First-principles data

We ran GGA-PBE on RbNaHI in P4mm, #99 (remark: without LO-TO splitting) and found that its highest Γ-point phonon frequency is 749 cm⁻¹.

When copper indium oxide (CuInO$_{2}$) in R3m, #160 (+0.75% axial strain in the [11$\bar{2}$0] direction) is calculated with GGA-PBE, the unit cell dimension a is 3.458 Å, the cell length c is 16.37 Å, the crystal density is 6.131 g/cm^3, the ⟨d$_{NN}$⟩ is 2.063 Å, the shortest In–neighbor distance in the first coordination shell is 2.119 Å and the longest In bond length in the first coordination shell is 2.140 Å.

When ordered PbS0.25Se0.25Te0.5 in Pmm2, No. 25 (-1.6% biaxial strain in the (001) plane) is calculated with GGA-PBE, the unit cell dimension a is 4.390 Å, the unit cell dimension b is 6.295 Å, the cell length c is 9.092 Å, the crystal density is 7.898 g/cm^3, the ⟨d$_{NN}$⟩ is 3.064 Å and the shortest S–neighbor distance in the first coordination shell is 2.936 Å.

When an ultrathin sheet of Hf$_{3}$TiS$_{8}$ is calculated with GGA-PBEsol (remark: without LO-TO splitting), the highest Γ-point phonon frequency is 346 cm⁻¹.

We ran GGA-PBE on OsSeTe in Pmn21 and found that its E$_{f}$ is -0.1 eV/atom.

When Mg$_{2}$SSe in R3m, #160 is calculated with GGA-PBEsol (remark: without LO-TO splitting), the highest Γ-point phonon frequency is 339 cm⁻¹.

When In$_{2}$PSb in P3m1, #156 ((10$\bar{1}$0)-plane biaxial strain: -1.2%) is calculated with GGA-PBEsol, the cell length c is 7.113 Å, the crystal density is 5.445 g/cm^3, the ⟨d$_{NN}$⟩ is 2.601 Å, the shortest In–neighbor distance in the first coordination shell is 2.533 Å, the longest In bond length in the first coordination shell is 2.792 Å and the (10$\bar{1}$0) out-of-plane strain is 1.014 %.

When CdZn$_{3}$O$_{4}$ in P3m1, #156 is calculated with GGA-PBEsol (remark: doubtful: the gap is so narrow that the bands may be crossed or inverted), the computed E$_{g}$ (direct) is 0.103 eV. In the lab, CdZn3O4 (alloy, P63mc) shows a band gap of 2.46 eV (film, near-band-edge luminescence).